Computed values

Within GGA-PBEsol, monoclinic AgCuZnCl4 in #7 is found to have a volume of 23.4 Å^3/atom.
Within r²SCAN, Heusler Co2FeGa is found to have a largest atomic magnetic moment of 2.95 Bohr magnetons, a magnetisation μ_0M of 1.32 T and an absolute DOS spin polarization at E_F of 6 %. Experimentally, it has a saturation moment per atom of 1.292 μB.
Within HSE, rhombohedral YOF in R-3m is found to have a calculated energy band gap of 6.66 eV. Measurements on it find a band gap of 7.2 eV (powder).
Within HSE06 defect levels and relaxation energies in a Poisson and trap-rate device model, three-coordinated O vacancy next to the Y dopant in the HfO2 layer of a HfO2 (4 nm)/SiO2 (3.3 nm) stack is found to have a memory window ΔV_th of 4.10 V, a common logarithm of the retention lifetime in seconds of 6.83 and a log10 of the erase time in seconds of -0.975.
Within r²SCAN, cubic BaRh2 in #227 is found to have a ΔH_f of -0.15 eV atom⁻¹.
The (0001) face of rhombohedral Rh5Cu3 in #166 was studied in RPBE, where its E_ad of C using RPBE equals 3.77 eV, its E_ads of CH3 (RPBE) equals 1.12 eV and its E_ads(C) − E_ads(CH3) (RPBE) equals 2.65 eV.
Si, doped with 10^18 cm⁻³ Ga, grown at 900 °C was studied in VASP (PBEsol with hybrid band edges) (remark: an upper limit), where its common logarithm of the compensating charge per cubic centimetre equals 12.
Within r²SCAN, rhombohedral CsLiTl2O4 in #160 is found to have a theoretical density of 8.12 g/cm³, an energy relative to the most stable decomposition products of 54 meV atom⁻¹ and a cohesive energy E_c of 3.34 eV atom⁻¹.
orthorhombic CaBi2 in #63 was studied in GGA-PBE, where its volume equals 31.5 Å^3/atom. In experiments on it, the volume is 30.82 Å³/atom (diffraction).
tetragonal lanthanum oxyiodide (LaOI) in #129 was studied in HSE06+D3, where its calculated energy band gap equals 4.41 eV. When it is measured, the optical gap is 4.82 eV (powder, diffuse reflectance edge).
Within r²SCAN, ScZrNi2Pb2 in I-42d is found to have a volume of 20.0 Å^3/atom.
orthorhombic LuPtGa in #62 was studied in r²SCAN, where its net magnetization equals 0.00 μ_B/atom.
Within r²SCAN, orthorhombic TiNiSi in Pnma is found to have a net magnetization of 0.00 μ_B/atom.
monoclinic Bi(IO3)2Br in #5 was studied in DD-RSH-CAM with spin-orbit coupling, where its calculated energy band gap equals 3.91 eV.
Within DD-r2SCANH, triclinic B4O5S in #1 is found to have a DD-r²SCANH direct–fundamental gap difference E_g,dir − E_g of 0.00 eV.
The N_O defect in monoclinic Cu2Zn2O3 in #5 was studied in r²SCAN, where its room-temperature linewidth of the acceptor emission band equals 0.38 eV and its total Huang-Rhys (HR) factor of the defect centre equals 39.3.
Within r²SCAN, hexagonal HfPdAs in #189 is found to have a ΔH_f of -0.83 eV atom⁻¹.
Within GGA-PBEsol, tetragonal Mg2Ir5B2Sb in #127 is found to have a net magnetization of 0.00 μ_B/atom.
Within r²SCAN, the (101) face of tetragonal Nb2OsB2 in #128 is found to have a work function Φ of 4.46 eV.
Within VASP (mBJ), a 0.92 µm layer of doped (1 × 10¹⁵/cm³) Ga4As3P is found to have a V_BR of 37.8 V, a drift velocity of electrons at the breakdown electric field of 0.535 10⁷ cm/s and a field at which a hole creates 10⁴ electron–hole pairs per centimetre travelled of 0.407 MV/cm.
Si: the Si(001) surface with 2 C and 1 O added, structure 00dd3d was studied in our DFT code (PBEsol), where its net change in energy since the start equals -1.65 eV.
CuI with Zn impurities at 10^16 cm⁻³, grown at 350 °C under conditions corresponding to 0.69 on a scale from anion-poor (0) to anion-rich (1) was studied in VASP (PBEsol with hybrid band edges), where its log10 p (cm^-3) equals 19.05 and its acceptor binding energy equals 0.150 eV.
Interstitial H in BaP3 in C2/m was studied in a hydrogen-like model (on r2SCAN+rVV10's band mass), where its E_C − E_D equals 0.03 eV and its deepest defect level measured from the nearest band edge equals 0.03 eV.
Within r2SCAN+rVV10, 2H-lead iodide is found to have a net magnetization of 0.00 μ_B/atom.